Simulation summary

When GeHfO8Ta2 (Pmm2) is calculated with rVV10, the mean electron effective mass is 0.82 electron masses. We ran rVV10 on BrI2PbRb (P4/mmm) and found that its mean electron effective mass is 0.18 electron masses. When Ga2AlN3 (P3m1) (at 9 GPa) is calculated with PW91, the mean electron effective mass is 0.25 electron masses. We ran PBEsol on wurtzite InP (P6_3mc) (under uniaxial strain of +4.5% in the [0001] direction) (remark: doubtful: the gap is so narrow that the bands may be inverted) and found that its mean electron effective mass is 0.03 electron masses. In experiments on InP (P63mc), the electron mass is 0.093 m_e (nanostructure, in the basal plane, magneto-photoluminescence up to 29 T). When Al8As5P3 (Pm) is calculated with MS2, the mean electron effective mass is 0.32 electron masses. We ran r2SCAN on LiSbS3 (R3c) and found that its mean electron effective mass is 0.63 electron masses. When Hf3N8Si3 (Imm2) (under an applied pressure of 16 GPa) is calculated with LDA, the mean electron effective mass is 0.88 electron masses. When Mg2ZnCdO4 (P-4m2) (+1% uniaxial strain along [110]) is calculated with PBEsol, the mean electron effective mass is 0.24 electron masses. We ran LDA on BInN2 (C2/m) (remark: doubtful: the gap is so narrow that the bands may be inverted) and found that its mean electron effective mass is 0.24 electron masses. We ran PBE+D3(BJ) on Ga2SSe (R3m) ([1-100]–[0001] shear strain: +3.38%) and found that its mean electron effective mass is 0.16 electron masses. When BaCaHf2O6 (P4/mmm) (lattice fixed to that of BaCaTi2O6) is calculated with PBEsol, the mean electron effective mass is 0.42 electron masses. When vacancy-ordered double perovskite Br6Rb2Sn (Fm-3m) (-0.5% (110) biaxial strain) is calculated with GLLB-SC, the mean electron effective mass is 0.46 electron masses. We ran SCAN on In3YAl2N6 (Cm) and found that its mean electron effective mass is 0.17 electron masses. We ran LDA on Sn3SiO8 (Cmmm) and found that its mean electron effective mass is 0.21 electron masses. We ran PBE+D3 on CdZnS2 (P-4m2) and found that its mean electron effective mass is 0.14 electron masses. When Mg2O5Zn3 (Imm2) is calculated with optB88-vdW, the mean electron effective mass is 0.25 electron masses. When RbInS2 (I-42d) is calculated with PBE, the mean electron effective mass is 0.33 electron masses. We ran PBEsol on Cd3Se4Zn (Cm) (+2% biaxial (010) strain at constant perpendicular cell length) and found that its mean electron effective mass is 0.05 electron masses. When O8Si2SnTi (C2) is calculated with rSCAN (remark: doubtful: the cells may differ in a second way, such as a distortion that only some of them made, so their differences needn't come from the stated change), the mean electron effective mass is 0.99 electron masses. We ran LDA on AlCu2GaSe4 (I-4) (under uniaxial strain of +3% in the [100] direction) and found that its mean electron effective mass is 0.06 electron masses. We ran RPBE on NaAg2AsS4 (I-42m) and found that its mean electron effective mass is 0.27 electron masses. When STe3Zn4 (P-43m) (-2.4% (001) biaxial strain) is calculated with rSCAN, the mean electron effective mass is 0.26 electron masses. We ran PBE on O6V2Zn (C2) (+1.6% (001) biaxial strain) (remark: doubtful: this method may have relaxed the cell to another structure than the given one) and found that its mean electron effective mass is 4.48 electron masses. When AsCaLi (P-62m) is calculated with PBE, the mean electron effective mass is 0.29 electron masses. When O6Pb2TiZr (Imm2) is calculated with PBE, the mean electron effective mass is 0.94 electron masses. When In4N8Sc3Y (P3m1) (-1% (11-20) biaxial strain) is calculated with PBEsol, the mean electron effective mass is 0.20 electron masses. When O6Pb2SiZr (Amm2) is calculated with r2SCAN, the mean electron effective mass is 0.32 electron masses. When LiO6PTe (Imma) is calculated with PBEsol, the mean electron effective mass is 0.56 electron masses. We ran PBEsol on In3N6Sc2Y (P3m1) and found that its mean electron effective mass is 0.50 electron masses. We ran r2SCAN on Li2TiSiO5 (P4/nmm) (+0.75% biaxial strain in the (001) plane) and found that its mean electron effective mass is 2.36 electron masses. We ran PBE on AlN4Sc2Y (P2/m) and found that its mean electron effective mass is 0.21 electron masses. We ran r2SCAN on O3W (Pm-3m) (+1.5% (110) biaxial strain) (remark: doubtful) and found that its mean electron effective mass is 0.26 electron masses. Experiment gives unstrained O3W (P21/c) an electron mass of 0.9 m_e (298 K, approximate value).